DFT results

Q: What does rSCAN give for CoGe₂Pt₃Si₂ (Pm) (remark: doubtful: it includes the strain energy of another functional's geometry)?
A: The heat of formation is -0.49 eV/atom.

Q: What does PBEsol give for Mn3NiC (P4/mmm) (remark: doubtful)?
A: The heat of formation is 0.02 eV/atom.

Q: What does PBEsol give for a two-dimensional crystal of Hf₂MoS₈Sn?
A: The net spin moment is 0.05 Bohr magnetons per atom.

Task: estimate the r²SCAN result for BGa₆Si₂ (P6̄2m) (remark: doubtful).
Answer: Fermi-level density of states 0.389 states/eV per atom

Task: estimate the PBE result for a two-dimensional crystal of MoTe₂ (in-plane ε_xx = ε_yy = -1.5%).
Answer: work function Φ 4.36 eV

Task: estimate the HSE06@PBE result for AlBN2 (R3m).
Answer: computed minimum direct band gap 5.378 eV

Q: What does PET-MAD-S 1.6 (machine-learned potential) give for HfTaCSi (R3m) (remark: without LO-TO splitting)?
A: The top zone-centre optical mode is 613 cm^-1.

Task: estimate the PET-MAD-S 1.6 (machine-learned potential) result for Al₃As₂Sb (I4̄m2).
Answer: bulk modulus B_0 61 GPa

Task: estimate the LAK result for Pt3NiAl4 (R3) (remark: doubtful: it includes the strain energy of another functional's geometry).
Answer: heat of formation -0.97 eV/atom

Task: estimate the PBEsol result for BInN₂ (P3m1).
Answer: lowest Γ-point phonon frequency excluding acoustic modes (imaginary reported as negative) 176.9 cm^-1

Task: estimate the PBEsol+D3 result for CdMgO₄Zn₂ (Amm2) ((001)-plane biaxial strain: -2.4%).
Answer: m_e* 0.18 m_0

Q: What does r²SCAN give for Na2Li4Cr2O7 (C2)?
A: The maximum atom-resolved spin moment is 2.090 μB.

Q: What does PBEsol give for Al₃As₂P (Cmc2₁)?
A: The orientationally averaged effective hole mass (harmonic average) is 0.338 m_0.

Task: estimate the PET-OMat-S (machine-learned potential) result for Nb₄Ru₇Ta₃ (P4mm).
Answer: lowest Γ-point phonon frequency excluding acoustic modes (imaginary reported as negative) 28.26 cm^-1

Q: What does LDA give for CoGe₂Ni (Pmn2₁) (+2% equibiaxial strain in (001), other strain components zero)?
A: The electronic DOS in a window of about ±0.2 eV centered on the Fermi energy is 0.396 states/eV per atom, the strain energy E_s is 12.68 meV/atom and the mean in-plane stress σ_∥ (positive = tensile) is 7.520 GPa.

Q: What does PBEsol give for Cd₃MgTe₅Zn (Cm) ((001)-plane biaxial strain: +2%)?
A: The m_e* is 0.08 m_0.

Q: What does MACE-MPA-0+D3(BJ) (machine-learned potential) give for AsSbSe2Te (R3m)?
A: The lowest Γ-point phonon frequency excluding acoustic modes (imaginary reported as negative) is 65.81 cm^-1.

Q: What does SevenNet-0 (machine-learned potential) give for As₂MnO₆ (P3̄1m) (-1.6% strain applied along the [112̄0] axis)?
A: The volume is 10.9 Å³ per atom.

Task: estimate the rVV10 result for Cl₆Na₂Re (R3̄) (remark: not the ground state).
Answer: orientationally averaged effective hole mass (harmonic average) 1.838 m_0, arithmetic mean of the Voigt and Reuss shear moduli 6.24 GPa, Young's modulus (Voigt–Reuss–Hill average) 16.89 GPa, C11 27.07 GPa, C12 16.18 GPa and C13 14.53 GPa

Q: What does GW (G0W0@PBE) give for Bi₂O₂Se (I4/mmm) (+1.5% strain applied along the [001] axis)?
A: The computed minimum direct band gap is 2.093 eV.

Q: What does revPBE+D3 give for BiSbSe₂Te (R3m) ((0001)-plane biaxial strain: -1.5%)?
A: The computed bandgap is 0.47 eV.
As measured, unstrained BiSbSe2Te (tetradymite solid solution, R-3m) has a band gap of 0.3 eV (77 K, scanning tunneling spectroscopy).

Q: What does PBEsol give for GeSi₃TaTi₃ (Pm)?
A: The electronic DOS in a window of about ±0.2 eV centered on the Fermi energy is 0.469 states/eV per atom.

Task: estimate the r2SCAN0 result for BaO₃Ti (Amm2) (-1.5% strain applied along the [010] axis).
Answer: computed bandgap 4.59 eV
Experimentally, unstrained BaO3Ti (tetragonal, P4mm) has a band gap of 3.3 eV.

Task: estimate the PBEsol result for O₄SiSn (Cmmm) ((010)-plane biaxial strain: +0.75%).
Answer: volume 10.1 Å³ per atom

Task: estimate the PBEsol result for AlInMgO₄ (Imma) (+2% strain applied along the [001] axis).
Answer: lattice parameter a 5.887 Å, lattice parameter b 6.079 Å, c-axis length 8.787 Å, density 4.860 g cm⁻³, mean nearest-neighbor separation 1.984 Å and shortest Al–neighbor distance in the first coordination shell 1.938 Å

Task: estimate the MACE-MPA-0 (machine-learned potential) result for GaGe (I-4m2).
Answer: volume 19.2 Å³ per atom

Task: estimate the PBE result for a two-dimensional crystal of Sb₂SnTe₄.
Answer: m_e* 0.10 m_0

Task: estimate the PBE result for Cu₂LiP₂ (I4/mmm) (-1.2% strain applied along the [001] axis).
Answer: lattice parameter a 3.908 Å, c-axis length 9.408 Å, density 4.530 g cm⁻³, mean nearest-neighbor separation 2.385 Å, shortest Cu–neighbor distance in the first coordination shell 2.336 Å and distance from Cu to its farthest first-shell neighbor 2.336 Å
Experimentally, unstrained Cu2LiP2 (I4/mmm) has a = 3.887, c = 9.55 Å (diffraction).

Task: estimate the PBEsol result for Ga₂Sr (P6/mmm).
Answer: volume 25.0 Å³ per atom

Q: What does PBE+D3(BJ) give for MoS₈VW₂ (Pmm2) ((010)-plane biaxial strain: -1.5%)?
A: The lattice parameter a is 3.103 Å, the lattice parameter b is 11.97 Å, the c-axis length is 5.380 Å, the density is 6.409 g cm⁻³, the mean nearest-neighbor separation is 2.368 Å and the shortest W–neighbor distance in the first coordination shell is 2.374 Å.

Task: estimate the HSE06@PBE result for LaO₆Y₃ (Cm).
Answer: computed minimum direct band gap 6.046 eV

Q: What does PET-OMat-S (machine-learned potential) give for LiCu4PBi2 (P4/mmm)?
A: The heat of formation is 0.05 eV/atom.